Calculated properties

AgCu2SbTe4 (I-42m), at 2 GPa / PBEsol / volume 27.7 Å^3/atom
GaIn3Sb4 (No. 121) / r2SCAN / volume 33.5 Å^3/atom
Pb2GeSn (R-3m) / rev-vdW-DF2 / volume 36.9 Å^3/atom
Ag2Ru5 (No. 139) / r2SCAN / volume 14.6 Å^3/atom
SeTe2 (No. 160), -3% biaxial strain in the (0001) plane / rev-vdW-DF2 / volume 29.7 Å^3/atom
C4MoW3 (No. 38) / LDA / volume 10.2 Å^3/atom
AgInY6Zn4 (No. 139) / r2SCAN / volume 23.6 Å^3/atom
InGaSSe (P3m1), +1.5% biaxial strain in the (0001) plane / r²SCAN+D3(BJ) / volume 25.8 Å^3/atom
Ag2CdS4Si (No. 121) / HISS / volume 22.3 Å^3/atom
Cd3STe3Zn (No. 8) / PBEsol / volume 29.9 Å^3/atom
CdCu2GeSeTe3 (No. 8), +1.5% biaxial strain in the (001) plane / HSE06 / volume 27.8 Å^3/atom
BIn3N3P (No. 156) / PBEsol / volume 14.7 Å^3/atom
TaNbRuCu (P2/m) / LDA / volume 14.8 Å^3/atom
Rh4RuTi5 (No. 123) / HSE06 / volume 14.5 Å^3/atom
Pt2ZnGa2 (P-3m1) / r2SCAN / volume 16.2 Å^3/atom
CoIrNb (No. 194), at 12 GPa / HSE06 / volume 13.1 Å^3/atom
O6PdPtSr2 (No. 149) / PBEsol / volume 15.1 Å^3/atom
L12 Fe3Ge, +0.8% biaxial strain in the (001) plane / SevenNet-l3i5 (machine-learned potential) / volume 12.3 Å^3/atom; vs experimental value: unstrained Fe3Ge (P63/mmc): volume = 12.21 Å³/atom (diffraction)
As3Ga5In2P4 (No. 8) / HSEsol / volume 22.3 Å^3/atom
Cd2STe (P3m1) / PET-OMAD-S (machine-learned potential) / volume 29.3 Å^3/atom
Pb2SSe3Sn2 (No. 160) / r2SCAN / volume 27.8 Å^3/atom
Ta2CrCu (Fm-3m) / GAM / volume 15.1 Å^3/atom
As2LaZr (No. 166) / HSE06 / volume 24.0 Å^3/atom
NbNi2Ta (No. 123) / MS0 / volume 13.8 Å^3/atom